First-principles data

rev-vdW-DF2//r²SCAN+rVV10 gives the reaction O-H* + MoO2Cl2 → O-MoO2Cl* + HCl at a full inhibitor layer of butylphosphonic acid (bound by BuPO3H2 + OH* → PC4H10O3* + H2O; 3.4 per nm²), less one molecule per cell, on amorphous TiO2 with 4.1 OH per nm² (1.46 nm² cell) (remark: not checked against measurements; a lower path may exist; an unconfirmed saddle; one patch of a glass that a learned potential made; the reference layer relaxed to a lower form) a TS energy relative to separated reactants of 0.49 eV, a surface reaction barrier starting from the adsorbed state of 1.26 eV and a shift of the transition-state energy by the inhibitor, inhibited less uninhibited surface, each at its best site of 1.11 eV.

PBE0-D3(BJ)//ωB97X-D3(BJ) predicts that the dissociation of gaseous SnH2(NH2) into SnH2 and NH2 (remark: not checked against measurements) has a D_0 of 2.10 eV.

r²SCAN+rVV10 predicts that bis(cyclopentadienyl)dimethylhafnium adsorbed on a full inhibitor layer of acetic acid (bound by AcOH + OH* → C2H3O2* + H2O; 3.4 per nm²), less one molecule per cell, on amorphous SiO2 with 4.1 OH per nm² (1.45 nm² cell) (remark: not checked against measurements; one patch of a glass that a learned potential made; the slab has a lower form) has a molecular adsorption energy (negative if bound) of -0.78 eV.

HSE06 hybrid DFT gives an interstitial B atom in bixbyite In2O3 (ground-state configuration along the migration path) (remark: a rival form or path lies close; not checked against measurements) an algebraically smallest eigenvalue of P_ij, the elastic dipole tensor, in the +3 charge state with E_F at the valence-band edge (positive if the crystal expands) of 14.5 eV, an intermediate principal value of the elastic dipole tensor (positive = expansive) for charge state +3, Fermi level at the VBM of 15.5 eV and a largest principal value of the elastic dipole tensor in charge state +3 with the Fermi level at the VBM (positive for lattice expansion) of 20.0 eV.

r²SCAN+rVV10 gives a freestanding 2H-phase WS2 monolayer with one W atom replaced by S under 4% in-plane biaxial tension a thermodynamically stable charge state with the Fermi level at mid-gap of 0.00 e.

spin-polarized r²SCAN+rVV10 on geometries relaxed without spin predicts that an MFM capacitor at V = 0 (film: Pca21 Hf0.5Zr0.5O2 (001), both electrodes: TiN (111) with Ti termination) (ordered-alloy film of 8 cation layers, rocksalt TiN strained to the film lattice, monodomain with sharp interfaces, P relative to cubic fluorite, 1/6 O added per outermost cation at the top interface, P directed toward the top electrode) (remark: the same calculation in HSE06 missed its lab check; sensitive to spin) has a Schottky barrier for electrons Φ_Bn (P away from the contact) of 0.83 eV, an electron Schottky barrier height with polarization pointing toward the interface of 0.86 eV, a p-type Schottky barrier with polarisation pointing away from the interface of 3.76 eV and a hole SBH at the interface on the head side of the polarization vector of 3.73 eV.

PBE0-D3(BJ)//ωB97X-D3(BJ) predicts that the gas-phase dissociative ionization e⁻ + AlCl2(NMe2) → AlCl(NMe2)⁺ + Cl + 2 e⁻ (remark: not checked against measurements) has a thermodynamic energy threshold E_thr at 0 K of 12.16 eV.

RPBE on r²SCAN geometries gives one impact of a neutral 25 eV Ar atom on clean (100) surface of silicon with buckled dimers in a p(2×2) arrangement (incident along the normal, aimed at a point 0.1 Å from the middle of the widest gap between the top atoms, on a line that passes 2.00 Å from Si 1.4 Å below the top and 0.10 Å from Si 2.7 Å below the top, slab at 0 K, at the moment of the greatest force on the projectile) (remark: not checked against measurements; one trajectory, not a mean) a P.E. w.r.t. the resting slab and a non-interacting projectile of 13.96 eV.

LC-ωPBE-D3(BJ)/SMD//B3LYP-D4 gives the aqueous oxidation of the Si-Si bond of SiH(GeH3)(SiH3)-SiH3 (a cluster model of SiGe) by peracetic acid (one-step oxidation, [etchant] = 1 M, 3 extra explicit H2O) (remark: this method missed its lab check) a complexation free energy at 25 °C (reactant complex minus separated reactants) of 20.4 kJ/mol, a Gibbs energy of the transition state relative to the separated reactants (2 Si-O bonds form, Si-Si breaks, O-O breaks and 4 H transfers, 25 °C) of 131.2 kJ/mol and a G(product complex) − G(separated reactants) at 25 °C of -450.2 kJ/mol.

DFT (PBEsol) gives antipolar orthorhombic Pbca Hf0.5Zr0.5O2 with an aluminum cation fraction of 6.25% and a compensating oxygen-vacancy concentration of 1.56% of O sites (in-plane cell vectors of the polar phase's (111) plane scaled by +3% biaxial strain, own orientation of lowest energy, one special quasi-random Hf15Zr15Al2O63 cell) (remark: not checked against measurements) a relative phase energy with the monoclinic film taken as zero of 47.5 meV per formula unit.

RPBE on r²SCAN geometries gives Ag on the N site in Ta2N (No. 162) (most stable of the symmetry-inequivalent sites, chemical-potential limits from the pure elements or the onset of spontaneous vacancies, other compounds neglected) (remark: not checked against measurements) an Ag impurity formation energy in the Ta-rich limit, referenced to bulk Ag of 6.39 eV and an Ag impurity formation energy in the N-rich limit, referenced to bulk Ag of 8.74 eV.

HSE06 on r²SCAN+rVV10 geometries gives an isolated ZnO(0001) slab of 2 cation planes built from the P6_3mc wurtzite phase (2×2 slab, positive and negative faces covered with OH⁻ and H⁺, respectively, at 2 per 36 Å² each) (remark: not checked against measurements; sensitive to the arrangement of H; the k-mesh can miss a band edge) an EA (bulk band edge, positive polar face) of 2.51 eV and an electron affinity (EA) based on the bulk conduction band edge, on the face with negative polarisation charge of 3.59 eV.

r2SCAN meta-GGA gives a Zn atom (neighbours O at 1.84, 1.91 and 1.99 Å; nearest metal Ga at 2.73 Å; 2.0 Å from the defect) at an O vacancy (charge +1; the missing O was bonded to 1 In, 1 Ga and 1 Zn; nearest metals In at 1.9 Å, Zn at 2.0 Å, Ga at 2.6 Å, Ga at 3.7 Å and Ga at 3.9 Å) in amorphous In-Ga-Zn oxide (In:Ga:Zn = 1:2:1) (remark: not checked against measurements; a learned potential made the glass; the isotropic part lacks core polarization; this form is never the stable one in HSE06) an isotropic HFCC of ⁶⁷Zn of -20.9 MHz, a zinc-67 principal hyperfine parameter A of smallest magnitude of -15.1 MHz, an intermediate-magnitude principal component of the zinc-67 hyperfine interaction of -18.9 MHz and a principal ⁶⁷Zn HFCC (largest in magnitude) of -28.9 MHz.

r²SCAN+rVV10 gives wurtzite AlN with Mg on 16.7% of the cation sites and Ge on 16.7% of the cation sites (stress-free, one quasi-random Al32Mg8Ge8N48 cell) an average effective coordination number of Al of 3.9, an average bond length of Al of 1.889 Å, an average effective coordination number of Mg of 3.9, an average bond length of Mg of 2.035 Å, an average effective coordination number of Ge of 3.9 and an average bond length of Ge of 1.872 Å.

r2SCAN meta-GGA predicts that L12 LaPb3 (Pm-3m) has a unit cell dimension a of 4.949 Å. As measured, it has a = 4.903 Å.

ωB97M-V//ωB97X-D3(BJ) predicts that the gas-phase dissociation Si(iPr)Cl2⁻ → SiCl2 + iPr⁻ (remark: not checked against measurements) has a ΔE of dissociation at 0 K of 4.24 eV.

rev-vdW-DF2 predicts that Si in place of one Ni atom 4.4 Å below the Ni-terminated δ-Ni2Si(100) surface (axes b < a < c) (remark: this method missed its lab check on pure metals; the clean slab may be magnetic) has a Si_Ni defect formation energy (μ_Si from solid Si, μ_Ni from ferromagnetic bulk Ni) of 1.50 eV.

r²SCAN+rVV10 predicts that N2O adsorbed on bare Cu(111) (coverage 1.14 per nm², intact) (remark: at best metastable, as a reacted form is lower in r2SCAN+rVV10) has an E_def,surf of 0.00 eV, a ΔE_def of the adsorbate of 0.00 eV, an interaction energy (E_int) of the distorted fragments, adsorbate and surface of -0.23 eV, a nonlocal dispersion component of E_ads of -0.15 eV, a ΔE_ZPE on adsorption of 0.00 eV and a top harmonic vibrational wavenumber of the adsorbate of 2318 cm⁻¹.

HSE06+rVV10 on r²SCAN+rVV10 geometries gives single Pd atom on free-standing monolayer 1H-MoS2 with one S of the top layer substituted by O (remark: the same calculation in r2SCAN+rVV10 missed its lab check) a binding energy at the global-minimum site with respect to the free atom, positive if bound of 2.15 eV and an energy at the global minimum site vs. adatom on the pristine sheet of 0.00 eV.

CCSD(T)//ωB97X-D3(BJ) predicts that Li⁻ production from gas-phase LiBr by electron attachment with Br atom loss (remark: not checked against measurements) has a thermodynamic energy threshold E_thr at 0 K of 3.58 eV.

HSE06 on r²SCAN geometries gives an O atom (bonded to 2 Ga and 1 Zn; 2.61 Å from the defect) at interstitial H (charge -1; as H on metal; nearest metals Zn at 1.8 Å, Zn at 2.0 Å, Ga at 2.0 Å, Ga at 2.8 Å and Zn at 3.1 Å) in non-crystalline InGaZnO4 formed by cooling at 3 kelvin per picosecond (remark: such values missed their lab check; a learned potential made the glass; usually not the lowest form at this charge) a nuclear quadrupole coupling constant C_Q of ¹⁷O of -5.83 MHz.

r2SCAN meta-GGA gives Ti on the Si site adjacent to an interstitial H atom in beta-Si3N4 (No. 176) (charge -1, Cs symmetry, local vibrational mode: the 6th highest of 8, mostly of atoms other than the defect's H, in a phonon gap) a squared amplitude of the normalised mass-weighted eigenvector on one N atom at a distance of 2.12 Å from the defect H of 0.40, a fractional contribution of a nearby nitrogen atom to the kinetic energy of the mode (greater of 2 such contributions) of 0.12, a fraction of the mode's kinetic energy on a nearby N atom (smaller contribution of 2 such atoms) of 0.10, a fraction of the mode's kinetic energy on a Si atom 1.78 Å from the defect's H atom (larger fraction of 2 such atoms) of 0.09, a fraction of the mode's kinetic energy on a Si atom 1.78 Å from the defect's H atom (smaller fraction of 2 such atoms) of 0.09 and a squared amplitude of the normalised mass-weighted eigenvector on one N atom at a distance of 2.06 Å from the defect H of 0.04.

r2SCAN meta-GGA predicts that an O atom (bonded to 2 In, 1 Ga and 1 Zn; 3.15 Å from the defect) at interstitial H (charge +1; as a hydroxyl; nearest metals In at 2.6 Å, In at 2.6 Å, In at 2.7 Å, Ga at 2.8 Å and Ga at 2.9 Å) in a-InGaZnO (In:Ga:Zn = 3:1:2) (remark: not checked against measurements; a learned potential made the glass; without the cell's charged background, about 0.2 eV higher per unit of positive charge; with the core hole its sign may differ) has an initial-state oxygen 1s core-electron binding energy minus its mean value in the film without defects of 0.45 eV and an initial-state contribution to the O 1s binding energy shift, referenced to the same atom with no defect present of 0.11 eV.

r²SCAN-D4//ωB97X-D3(BJ) gives the gas-phase ion-pair formation e⁻ + Au(C2H4) → Au⁻ + C2H4⁺ + e⁻ (remark: not checked against measurements) a thermodynamic energy threshold E_thr at 0 K of 8.71 eV.

rev-vdW-DF2 gives the reaction Rh(acac)(CO)2(g) + 3 O2(g) → Rh(s) + 3 CO2(g) + 4 CO(g) + 7/2 H2(g) (acac: acetylacetonate) (remark: this method missed its lab check, putting depositions too far uphill) a ZPE-uncorrected reaction energy (electronic energies only) of -7.33 eV, a reaction free energy ΔG(T = 200 °C, p_i = 1 bar for each gas) of -12.27 eV, a reaction free energy ΔG(T = 300 °C, p_i = 1 bar for each gas) of -13.12 eV and a reaction free energy ΔG(T = 400 °C, p_i = 1 bar for each gas) of -13.98 eV.

LAK gives Pd3S (No. 63) (relaxed using the r2SCAN functional, b the shortest axis and a the longest) a resistivity–mean free path product for transport along a, constant-λ approximation of 18.8 ×10⁻¹⁶ Ω m², a (ρ₀λ)_b, constant mean free path of 50.0 ×10⁻¹⁶ Ω m², a product of bulk resistivity and electron mean free path for current along c, with constant mean free path of 38.5 ×10⁻¹⁶ Ω m² and a product of bulk resistivity and electron mean free path ρ_0λ (constant λ, conductivity averaged over directions) of 30.3 ×10⁻¹⁶ Ω m².

PBE0-D3(BJ) on r²SCAN+rVV10 geometries predicts that the reaction Si-F + H2 → Si-H + HF of one molecule with one Si-F bond in fluorinated silicate glass (SiOF) containing 7 at.% F (Si36F8O68 cell) (attack at Si bearing 1 F and 3 O, leaving F attached to 1 Si, at one 1.58 Å bond selected for a low-energy product) (remark: barely checked against measurements; the glass is a bond-switching model; probably about 0.2 eV too low, to judge by coupled cluster on molecules) has a saddle-point energy (isolated molecule + pristine glass taken as zero) of 2.80 eV and an E_act with respect to the molecule's most favorable state next to the bond of 2.75 eV.

HISS gives F on O's site in amorphous In-Zn oxide (In:Zn = 1:3) (at an O site originally bonded to Zn at 1.95 Å, Zn at 2.00 Å, Zn at 2.03 Å, In at 2.05 Å) (remark: a learned potential made the glass; not checked against measurements; one site in one model) a reaction energy for filling the oxygen vacancy with ½F2 (charge state 0 → +1, Fermi level at the CBM, negative if favorable) of -3.98 eV and a reaction energy for filling the oxygen vacancy with ½F2 (charge state +2 → +1, Fermi level at the CBM, negative if favorable) of -4.90 eV.

binary-encounter-Bethe (BEB) theory on Hartree-Fock orbitals with an ωB97M-V threshold predicts that gaseous Ge(OH)2 (name: dihydroxogermanium) (remark: not checked against measurements) has a peak total electron-impact ionisation cross-section of 6.54 Å² and an electron ionization (EI) cross-section peak energy of 82 eV.

r2SCAN meta-GGA gives P on the O site in YAG (Y3Al5O12) (No. 230) a phosphorus Bader net charge at a total defect charge of +5 of 2.30 e, a phosphorus Bader net charge at a total defect charge of +3 of 0.68 e, a phosphorus Bader net charge at a total defect charge of +1 of -0.76 e, a phosphorus Bader net charge at a total defect charge of 0 of -1.46 e and a phosphorus Bader net charge at a total defect charge of -1 of -2.00 e.

harmonic transition-state theory on optB88-vdW//rev-vdW-DF2 gives the reaction Cu(dmap)2* → Cu(CH3N(CH3)CH2CH(CH2)O)(dmap)* + H* on Al-terminated θ-CuAl2(001) (dmap: 1-dimethylamino-2-propoxide) (remark: the same calculation in rev-vdW-DF2 missed its lab check on barriers) a log10 of the forward rate coefficient in s⁻¹ at 200 °C of -3.2, a log10 of the forward rate coefficient in s⁻¹ at 300 °C of -0.4, a log10 of the forward rate coefficient in s⁻¹ at 400 °C of 1.5 and a log₁₀ of the surface reaction probability per collision from the gas phase at 300 °C of 0.0.

DD-PBE0 on HSE06 geometries gives a vacancy of Ga next to a vacancy of P in zinc-blende GaP (F-43m) (charge -3, spin 1/2, about Cs symmetry, nucleus: P with 4 Ga at 2.36 to 2.37 Å, 6.03 Å from the atom with the most spin, mean of 2 alike) a spin-up minus spin-down electron count in the atom's Voronoi cell of 0.017 electrons.